{"formula": "cubic ceria", "lab value": "refractive index 2.2 (fluorite, infrared)", "xc": "HSE06+BSE", "remark": "doubtful", "binding energy of the lowest direct exciton [eV]": 0.425, "energy of the lowest bright exciton [eV]": 3.247, "refractive index at 589 nm with excitons": 2.723}
{"formula": "MgTiO3", "sg": "C2/m", "lab value": "MgTiO3 (geikielite (hexagonal), R-3): refractive index 2.19 (mean index)", "xc": "G0W0+BSE", "binding energy of the lowest direct exciton [eV]": 1.604, "energy of the lowest bright exciton [eV]": 4.922, "refractive index at 589 nm with excitons": 1.913}
{"formula": "ordered Al0.75Ga0.25P0.25As0.75", "sg": "R3m", "xc": "DFT-LDA", "remark": "doubtful: it includes the strain energy of another functional's geometry", "formation energy [eV per atom]": -0.47}
{"formula": "TiSn3SSe7", "sg": "P3m1", "xc": "r2SCAN+D3(BJ)", "density [g/cm³]": 5.507, "mean distance to the nearest neighbour [Å]": 2.649, "lattice constant a [Å]": 3.743, "lattice constant c [Å]": 24.57, "mean distance from the Ti site to its 6 nearest neighbours [Å]": 2.594}
{"formula": "Te4As3PI4", "sg": "P3m1", "xc": "SCAN+rVV10", "formation energy [eV per atom]": -0.19}
{"formula": "Rb2HOBr", "sg": "P21/m", "case": "+0.5% uniaxial strain along [001]", "xc": "GGA-PBEsol", "lowest optical phonon at the zone centre (negative if imaginary) [cm⁻¹]": 33.10, "mean electronic relative permittivity": 2.607, "long-wavelength refractive index (mean over directions)": 1.615}
{"formula": "FeC4O4", "sg": "Ibam", "lab value": "Fe3(CO)12 (P21/c): formation enthalpy -1849 kJ/mol (298 K, high-temperature microcalorimetry)", "xc": "r2SCAN+rVV10", "formation energy [eV per atom]": -0.69}
{"formula": "cesium indium sulfide CsInS2", "sg": "R-3m", "xc": "MACE-MPA-0 (machine-learned potential)", "shear modulus (Hill average) [GPa]": 19.74, "Young's modulus (Hill average) [GPa]": 51.46, "elastic constant C11 [GPa]": 67.02, "elastic constant C12 [GPa]": 34.58, "elastic constant C13 [GPa]": 24.75, "elastic constant C33 [GPa]": 91.80}
{"formula": "titanium tungsten vanadium carbide Ti4WV3C4", "sg": "R3m", "xc": "GGA-PBEsol", "remark": "doubtful: the cell is unstable against strain in DFT", "elastic constant C11 [GPa]": 260.3, "elastic constant C12 [GPa]": 183.2, "elastic constant C13 [GPa]": 136.1, "elastic constant C33 [GPa]": 321.4, "elastic constant C44 [GPa]": -1.88}
{"formula": "V2MnFe intermetallic", "sg": "Fm-3m", "xc": "r2SCAN+SOC", "remark": "doubtful", "net magnetic moment [μB per atom]": 0.25}
{"formula": "lutetium copper silicide LuCuSi", "sg": "P63mc", "case": "+3% isotropic strain within the (0001) plane", "xc": "DFT-LDA", "density of states within about 0.2 eV of the Fermi level [states/eV per atom]": 0.161, "energy relative to the unstrained cell [meV/atom]": 20.66, "mean in-plane stress, positive in tension [GPa]": 6.849}
{"formula": "NaTl2NbSe4", "sg": "I-42m", "xc": "AM05", "remark": "doubtful", "mean electron effective mass [electron masses]": 0.86}
{"formula": "Mo2Al intermetallic", "sg": "P-3m1", "xc": "HSEsol", "volume [Å³ per atom]": 14.9}
{"formula": "Au2MgSiO4", "sg": "C2/m", "xc": "MACE-MPA-0+D3(BJ) (machine-learned potential)", "volume [Å³ per atom]": 11.3}
{"formula": "titanium aluminum silicide TiAl2Si", "sg": "I4/mmm", "case": "constrained to the ZrAl2Si lattice", "xc": "SevenNet-l3i5 (machine-learned potential)", "remark": "without LO-TO splitting", "highest zone-center phonon frequency [cm⁻¹]": 288}
{"formula": "YSc2Rh3Ni3In3", "sg": "Imm2", "xc": "r²SCAN", "mean distance from Y to its 8 nearest neighbours [Å]": 2.848}